First-principles data

GW (G0W0@PBE) gives lithium nitrate (LiNO3) [R-3c] a calculated smallest direct gap of 7.182 eV.
vdW-DF predicts that elemental sulfur (S) [P2_1/c] (8 GPa) has a mean electron mass of 1.05 electron masses.
r2SCAN+rVV10+SOC predicts that AlGa3Sn4Se4 [Pm] has a calculated band gap of 0.0 eV.
DFT-PBEsol predicts that Co4NiCu3 [R-3m] ((10-10) plane strained biaxially by +1%, remaining dimensions unchanged) (remark: doubtful) has an energy relative to the unstrained cell of 2.892 meV/atom.
DFT-r2SCAN gives Ti3HfC4 [Cmmm] (-2% isotropic strain within the (001) plane) a density of states within about 0.2 eV of the Fermi level of 0.129 states/eV per atom and a mean in-plane stress, positive in tension of -12.27 GPa.
SOGGA11 gives C6H14N4O4Te2 [P-1] (remark: doubtful: it includes the strain energy of another functional's geometry) an energy of formation of -0.2 eV per atom.
DFT-PBEsol predicts that Ta8Co [I4/mmm] has a calculated band gap of 0.0 eV.
DFT-PBEsol predicts that PbRuO3 [P2_1/m] has an elastic Debye temperature of 289.4 K.
SCAN+rVV10 predicts that CGe2Si5 [Pmm2] has a calculated band gap of 0.0 eV.
DFT-HSE06 predicts that lead metastannate (PbSnO3) [R-3] (6 GPa) has a calculated band gap of 3.6 eV. Experiment gives PbSnO3 (Fd-3m) at ambient pressure a band gap of 2.8 eV (powder, UV-vis diffuse reflectance).
DFT-PBEsol gives Ni7Hg [Fm-3m] a volume of 12 Å³ per atom.
EAM (force field) gives Pd5Cu3 [C2/m] a volume of 14 Å³ per atom.
DFT-HSE06 gives Cd4SSe3 [C2/m] a calculated band gap of 0.4 eV.
PBE0-1/3+SOC predicts that SiSb4Se7 [P-3m1] has a calculated band gap of 0.8 eV.
MACE-MPA-0 (machine-learned potential) predicts that Sc3C2 [R-3m] has an energy of formation of -0.5 eV per atom.
DFT (LDA) gives In2GaAlSb4 [Amm2] (+1% isotropic strain within the (001) plane) an energy relative to the unstrained cell of 1.325 meV/atom and a mean in-plane stress, positive in tension of 0.704 GPa.